DFT results

crystal	space group	method	E_form [eV atom⁻¹]	experimental value
orthorhombic N1 Nb1 Te1	Pmmn, orthorhombic	DFT-r2SCAN	-0.77	-
GaAl(BO3)2	C2	DFT-r2SCAN	-2.65	-
trigonal Eu1 Li2 P2 Sr1	P3̄m1, trigonal	DFT-r2SCAN	-1.16	-
cubic Pt3 Sn4 U3	I4̄3d, cubic	DFT-PBE	-0.46	-
hexagonal Fe1 Sb2 Y6	P6̄2m, hexagonal	DFT-r2SCAN	-0.63	-
3R-Fe₂Ga₂S₅	-	DFT-r2SCAN	-0.65	-
trigonal Cl3 O1 Tl2	P3̄m1, trigonal	vdW-DF3-opt2	-0.71	-
Ca5Ti3F16	R-3m	DFT-r2SCAN	-3.85	-
LiEu2AlO4	P21/m	DFT-PBE	-2.68	-
cubic perovskite LaMnO₃	-	DFT-r2SCAN	-2.97	LaMnO3 (Pnma): formation enthalpy -1425 kJ/mol, or -2.954 eV/atom (298.15 K, experimental standard enthalpy)
VReO6	Pc	r2SCAN+rVV10	-1.98	-
Eu3Ge5	Cmcm	DFT-PBE	-0.64	-
monoclinic N2 O2 S3	C2/c, monoclinic	r2SCAN+D4	-0.15	-
tetragonal Be2 N2 Zn1	P4̄m2, tetragonal	DFT-HSE06	-0.72	-
orthorhombic perovskite RbNbO₃	-	DFT-PBE	-2.45	-
Ce2U5O13	R-3m	r2SCAN+U	-3.70	-
hexagonal Al2 Ru1	P6₄22, hexagonal	DFT-PBE	-0.68	-
rhombohedral Br5 Cs4 K1	R3̄m, rhombohedral	r2SCAN+rVV10	-2.00	-
Cs2PaF7	Cmme	r2SCAN+rVV10	-3.75	-
LaAuS2	P21/c	DFT-r2SCAN	-1.61	-
hexagonal Au1 Cd1 Mg1	P6̄2m, hexagonal	DFT-r2SCAN	-0.37	-
tetragonal MnV₂O₄	I4₁/amd, tetragonal	r2SCAN+U+rVV10	-2.42	-
hexagonal Mn2 Se3	P6̄m2, hexagonal	DFT-r2SCAN	-0.71	-
cubic F4 Na2 Zn1	Fd3̄m, cubic	DFT-r2SCAN	-2.79	-
orthorhombic Bi2 Li2 O9 Ta2	Pbam, orthorhombic	DFT-r2SCAN	-2.24	-
hexagonal Al1 Hf1 Ni1	P6̄2m, hexagonal	DFT-r2SCAN	-0.67	-
alpha-FeSi₂	-	r2SCAN+rVV10	-0.24	formation enthalpy -77.8 kJ/mol (tetragonal)
orthorhombic Ir5 Si3	Pbam, orthorhombic	DFT-r2SCAN	-0.53	-
RhVO4	Cmmm	DFT-PBE	-1.58	-
MgFe2F6	P-1	r2SCAN+U	-2.96	-
CoVO4	Cmcm	r2SCAN+U	-1.81	-
FeCo3AlSi	P3m1	DFT-r2SCAN	-0.45	-